First-principles data

At the PBEsol level, tetragonal Pd2CoCr (space group P4/mmm) (remark: doubtful) shows a density of states within about 0.2 eV of the Fermi level of 1.201 states/eV per atom, a mean Fermi velocity of 2.412 10⁵ m/s, a spin polarisation near the Fermi level of 92.40 % and a largest spin moment on one atom of 2.727 μB.
Experimentally, Fe3Ge (Pm-3m) has an ordered moment of 2.2 μB (for Fe, by magnetisation measurements). At the PBEsol level, D03 Fe3Ge shows a density of states within about 0.2 eV of the Fermi level of 0.761 states/eV per atom, a mean Fermi velocity of 2.696 10⁵ m/s, a spin polarisation near the Fermi level of -18.69 % and a largest spin moment on one atom of 2.563 μB.
At the PBEsol level, orthorhombic WVTiSi6 (space group Fmm2) shows a density of states within about 0.2 eV of the Fermi level of 0.305 states/eV per atom, a shear modulus (Hill average) of 144.9 GPa, a Young's modulus (Hill average) of 345.5 GPa, a Poisson's ratio (Hill average) of 0.193, a longitudinal speed of sound in a polycrystal of 7.783 km/s and a transverse speed of sound in a polycrystal of 4.803 km/s.
According to PBEsol, rhombohedral GaCo3Sc2 (space group R-3m) (+1% strain along the [1-100] axis, no transverse cell relaxation) has a density of states within about 0.2 eV of the Fermi level of 1.217 states/eV per atom, an energy relative to the unstrained cell of 1.092 meV/atom and a uniaxial stress, positive in tension of 2.522 GPa.
According to HSEsol, orthorhombic NbW4Ta3 (space group Pmm2) has a density of states within about 0.2 eV of the Fermi level of 0.709 states/eV per atom.
At the HSE06 level, tetragonal Mo7Ti (space group P4/mmm) shows a density of states within about 0.2 eV of the Fermi level of 0.405 states/eV per atom.
According to HSE06, La2PtS (space group R-3m) has a density of states within about 0.2 eV of the Fermi level of 0.555 states/eV per atom and a mean Fermi velocity of 2.797 10⁵ m/s.
At the r2SCAN level, orthorhombic AlGaCuTi (space group Pmmm) shows a density of states within about 0.2 eV of the Fermi level of 0.412 states/eV per atom and a mean Fermi velocity of 4.959 10⁵ m/s.
According to PBEsol, cubic NiHg (space group Pm-3m) ((001) biaxial strain, ε = -1.5%) has a density of states within about 0.2 eV of the Fermi level of 0.610 states/eV per atom, a mean Fermi velocity of 5.388 10⁵ m/s, an energy relative to the unstrained cell of 0.864 meV/atom and a mean in-plane stress, positive in tension of -0.506 GPa.
At the LDA level, orthorhombic CuNiBa2 (space group Amm2) (constrained to the Ba2PtCu lattice) shows a density of states within about 0.2 eV of the Fermi level of 0.803 states/eV per atom and a mean Fermi velocity of 3.321 10⁵ m/s.
At the HSE06 level, rhombohedral InNi2Ba2 (space group R-3m) shows a density of states within about 0.2 eV of the Fermi level of 0.777 states/eV per atom.
According to r2SCAN, trigonal CuNiRu (space group P3m1) has a density of states within about 0.2 eV of the Fermi level of 1.039 states/eV per atom and a mean Fermi velocity of 3.398 10⁵ m/s.
At the r2SCAN level, NbZrCN (space group R3m) shows a density of states within about 0.2 eV of the Fermi level of 0.328 states/eV per atom and a mean Fermi velocity of 6.722 10⁵ m/s.
At the HISS+SOC level, tetragonal In2VTi3 (space group P4/mmm) (P = 10 GPa) shows a density of states within about 0.2 eV of the Fermi level of 0.303 states/eV per atom.
At the v2-sregTM level, tetragonal AlCuBaSi2 (space group I-4m2) shows a density of states within about 0.2 eV of the Fermi level of 0.240 states/eV per atom.
At the HSE06 level, orthorhombic W3Mo (space group Immm) ((010) biaxial strain, ε = -1%) shows a density of states within about 0.2 eV of the Fermi level of 0.345 states/eV per atom, a mean Fermi velocity of 8.730 10⁵ m/s, an energy relative to the unstrained cell of 5.638 meV/atom and a mean in-plane stress, positive in tension of -6.000 GPa.
According to HISS, orthorhombic ZnCoZr (space group Cmcm) (-0.8% strain applied along the [001] axis) has a density of states within about 0.2 eV of the Fermi level of 0.376 states/eV per atom, an energy relative to the unstrained cell of 0.579 meV/atom and a uniaxial stress, positive in tension of -1.520 GPa.
According to r2SCAN+D3(BJ)-ATM, hexagonal TiS (titanium monosulfide) (space group P-6m2) has a density of states within about 0.2 eV of the Fermi level of 0.160 states/eV per atom and a mean Fermi velocity of 2.424 10⁵ m/s.
According to MS0, hexagonal Zr3Si5 (space group P-62m) has a density of states within about 0.2 eV of the Fermi level of 0.497 states/eV per atom.
According to LDA, rhombohedral InCu3Mg3 (space group R-3m) (constrained to the Mg3Rh3In lattice) (remark: doubtful) has a density of states within about 0.2 eV of the Fermi level of 0.314 states/eV per atom.
According to HSE06, trigonal Pt2WSSe5 (space group P3m1) has a density of states within about 0.2 eV of the Fermi level of 0.109 states/eV per atom.
At the HISS level, tetragonal CdPt2Fe (space group P4/mmm) shows a density of states within about 0.2 eV of the Fermi level of 0.171 states/eV per atom, a spin polarisation near the Fermi level of -3.52 % and a largest spin moment on one atom of 3.598 μB.
At the HSE06 level, tetragonal AlNi2Mo (space group P4/mmm) (+3% [110]/[001] shear strain) shows a density of states within about 0.2 eV of the Fermi level of 0.597 states/eV per atom, a mean Fermi velocity of 4.515 10⁵ m/s, an energy relative to the unstrained cell of 4.990 meV/atom and a shear stress of 4.423 GPa.
According to LDA, Sc2Ru3Pt (space group R-3m) has a density of states within about 0.2 eV of the Fermi level of 0.766 states/eV per atom.